First-principles data

spinel Ti2LiO4 was studied in GGA-PBEsol, where its volume equals 10 Å³ per atom. Experimentally, Ti2LiO4 (Fd-3m) has a volume of 10.55 Å³/atom (diffraction).
a (1 0 0)-oriented GeSi2C2Sn surface (Imm2, #44) (film 4.7 angstroms in thickness) was studied in GGA-PBEsol, where its density of states within about 0.2 eV of the Fermi level equals 0.356 states/eV per atom.
Within GGA-PBEsol, a (11-20)-oriented Al4Ti surface (R-3m, #166) (film 4.4 angstroms in thickness) is found to have a density of states within about 0.2 eV of the Fermi level of 0.730 states/eV per atom.
A Pb(Ti) center in SnTiF8 (Cmmm, #65) (1 out of 4) was studied in LDA (remark: doubtful: it includes the strain energy of another functional's geometry), where its substitution energy equals 8.2 eV.
The (100) surface of RuCoGeSi (P21) (9.3 Å film) was studied in SevenNet-l3i5 (machine-learned potential), where its surface energy equals 1.4 J/m².
Within GGA-PBEsol, a neutral V(Ni) center in ilmenite-type NiMnO3 (40-atom supercell, referenced to the pure elements) is found to have a defect formation energy of 2.2 eV.
A two-dimensional crystal of BAs (P63/mmc, #194) (1L) was studied in LDA, where its energy of formation equals 0.5 eV per atom.
Within LDA, the (001) surface of Na3SbS4 (I-43m) (7.1 Å film) (remark: doubtful: it includes the strain energy of another functional's geometry) is found to have a surface energy of 0.4 J/m².
The (11-20) surface of MgCd2O3 (P3m1) (6.9 Å film) was studied in HSE06@PBE, where its electron affinity equals 4.5 eV.
A neutral V(Ga) center (4-fold site) in Ga2CS (P3m1, #156) (biaxially strained by +2% in the (0001) plane (ordered-cell indices), supercell of 36 atoms) was studied in GGA-PBE, where its largest shift of a host atom equals 0.289 Å.
A neutral Li(i) center in ZrHf2GeO8 (P2/m, #10) (24-atom supercell, referenced to the pure elements) was studied in LDA (remark: doubtful: it includes the strain energy of another functional's geometry), where its defect formation energy equals -0.9 eV.
a (1 0 0)-oriented MnCrNb2P2 surface (Pmn21, #31) (film 7.0 angstroms in thickness) was studied in AM05 (remark: doubtful: it includes the strain energy of another functional's geometry), where its surface energy equals 2.9 J/m².